DFT results

indium(III) phosphide (InP) (space group #186), at 10 GPa by DFT-LDA -> lattice constant a 3.962 Å, lattice constant c 6.534 Å, density 5.452 g/cm³, mean distance to the nearest neighbour 2.433 Å, mean distance from the In site to its 4 nearest neighbours 2.434 Å [measured: InP (P63mc): a = 4.142, c = 6.801 Å (nanostructure, X-ray diffraction); InP (cubic, F-43m) at ambient pressure: density 4.81 g/cm³ (300 K)]
MgGe2SiO5 (space group P3m1), at 0.5 GPa by rVV10 -> lattice constant a 3.009 Å, lattice constant c 15.20 Å, density 3.869 g/cm³, mean distance to the nearest neighbour 1.936 Å, mean distance from the Si site to its 6 nearest neighbours 1.927 Å